How well do first-principles methods describe CoC4O4·4H2O (C2/c)?

Volume: expt.: 9.44 Å³/atom (298 K, diffraction) | calculated: r2SCAN+U+rVV10 9.06 Å³/atom